Computed values

DFT-PBEsol run on Ag4ZnMgSi2S8 (space group Amm2) finished: arithmetic mean of the Voigt and Reuss shear moduli = 19.67 GPa, Hill Young's modulus EH = 53.96 GPa, highest Γ-point phonon frequency of the simulation cell = 503.4 cm-1, median optical excitation energy = 5.632 eV, formation energy referenced to the I-42m phases of MgAg2SiS4 and ZnAg2SiS4 = 3.500 meV/atom, Hill-averaged Poisson ratio = 0.372
SOGGA run on PtBaTe (space group Cmcm) finished: arithmetic mean of the Voigt and Reuss shear moduli = 29.92 GPa, Hill Young's modulus EH = 78.15 GPa, Hill-averaged Poisson ratio = 0.306, vL (polycrystal) = 3.409 km s⁻¹, polycrystalline transverse sound velocity = 1.802 km s⁻¹, elastic Debye temperature θD = 198.4 K
SevenNet-0 (machine-learned potential) run on Rb4Cs4TeSe3 (space group I4mm) finished: arithmetic mean of the Voigt and Reuss shear moduli = 4.88 GPa, Hill Young's modulus EH = 12.93 GPa, highest Γ-point phonon frequency of the simulation cell = 82.91 cm-1, formation energy referenced to the P4/nmm phases of CsRbTe and CsRbSe = 5.404 meV/atom, Hill-averaged Poisson ratio = 0.326, vL (polycrystal) = 2.349 km s⁻¹
PET-OMat-S (machine-learned potential) run on Sc4PAsBiSb (space group Imma) finished: arithmetic mean of the Voigt and Reuss shear moduli = 36.62 GPa, Hill Young's modulus EH = 94.21 GPa, highest Γ-point phonon frequency of the simulation cell = 286.7 cm-1, formation energy referenced to the Imma phases of Sc4PAsBi2 and Sc4PAsSb2 = -11.76 meV/atom, Hill-averaged Poisson ratio = 0.286, vL (polycrystal) = 4.683 km s⁻¹
rigid-ion Morse (force field) run on MgBaO2 (space group Pnma) finished: arithmetic mean of the Voigt and Reuss shear moduli = 36.68 GPa, Hill Young's modulus EH = 95.41 GPa, Hill-averaged Poisson ratio = 0.300, vL (polycrystal) = 5.024 km s⁻¹, polycrystalline transverse sound velocity = 2.683 km s⁻¹, elastic Debye temperature θD = 355.8 K
PET-OMAD-S (machine-learned potential) run on Hg4ZnSe4Te (space group Imm2) finished: arithmetic mean of the Voigt and Reuss shear moduli = 14.88 GPa, Hill Young's modulus EH = 40.58 GPa, Hill-averaged Poisson ratio = 0.364, vL (polycrystal) = 3.020 km s⁻¹, polycrystalline transverse sound velocity = 1.398 km s⁻¹, elastic Debye temperature θD = 153.3 K
SevenNet-l3i5 (machine-learned potential) run on Bi2Mn2Ba (space group P2_1/m) (remark: not the ground state; doubtful: it relaxed to a cell whose proportions differ from the given one's by over 8%) finished: arithmetic mean of the Voigt and Reuss shear moduli = 9.82 GPa, Hill Young's modulus EH = 26.01 GPa, Hill-averaged Poisson ratio = 0.325, vL (polycrystal) = 2.244 km s⁻¹, polycrystalline transverse sound velocity = 1.144 km s⁻¹, elastic Debye temperature θD = 123.6 K [measured: Bi2Mn2Ba (ThCr2Si2-type tetragonal, I4/mmm): Debye temperature 165 K (single crystal, calorimetric, relaxation calorimetry)]
rVV10 run on SnCd2Br6 (space group C2/m) finished: arithmetic mean of the Voigt and Reuss shear moduli = 8.46 GPa, Hill Young's modulus EH = 22.33 GPa, Hill-averaged Poisson ratio = 0.319
EAM (force field) run on Ni5Cu4 (space group I4/mmm) finished: arithmetic mean of the Voigt and Reuss shear moduli = 76.43 GPa, Hill Young's modulus EH = 195.5 GPa, elastic tensor component C11 = 271.4 GPa, elastic tensor component C12 = 53.23 GPa, elastic tensor component C13 = 118.2 GPa, elastic tensor component C33 = 206.6 GPa
MACE-MPA-0 (machine-learned potential) run on Sn2Be2PAs3 (space group C2) finished: arithmetic mean of the Voigt and Reuss shear moduli = 37.81 GPa, Hill Young's modulus EH = 95.41 GPa, Hill-averaged Poisson ratio = 0.262, vL (polycrystal) = 4.922 km s⁻¹, polycrystalline transverse sound velocity = 2.796 km s⁻¹, elastic Debye temperature θD = 330.6 K
SevenNet-0 (machine-learned potential) run on InPdBa (space group P-62m) finished: arithmetic mean of the Voigt and Reuss shear moduli = 7.53 GPa, Hill Young's modulus EH = 21.20 GPa, elastic tensor component C11 = 41.58 GPa, elastic tensor component C12 = 34.47 GPa, elastic tensor component C13 = 36.94 GPa, elastic tensor component C33 = 50.42 GPa
EAM (force field) run on AgNiCo2 (space group P4mm) finished: arithmetic mean of the Voigt and Reuss shear moduli = 46.32 GPa, Hill Young's modulus EH = 124.9 GPa, elastic tensor component C11 = 209.3 GPa, elastic tensor component C12 = 77.70 GPa, elastic tensor component C13 = 125.5 GPa, elastic tensor component C33 = 163.1 GPa